orthorhombic V4TmGeSi (space group Pnnm)
functional: PBE
E_form: -0.28 eV atom⁻¹

tetragonal GaAuTe2 (space group I4/mcm)
functional: LDA
density of electronic states g(E) within roughly 0.4 eV on either side of the Fermi level: 0.523 states/eV per atom

HP3-silicon disulfide
functional: MACE-MPA-0+D3(BJ) (machine-learned potential)
remark: without LO-TO splitting
highest phonon wavenumber at q = 0 (without LO–TO splitting): 482 cm⁻¹
experimental value: SiS2 (bulk chain structure of edge-sharing tetrahedra, Ibam): highest zone-centre phonon = 630 cm⁻¹ (Raman)

Na2O (space group Pn-3m)
functional: SevenNet-l3i5 (machine-learned potential)
mean atomic volume: 21.7 Å³/atom
experimental value: Na2O (Fm-3m): volume = 14.25 Å³/atom (diffraction)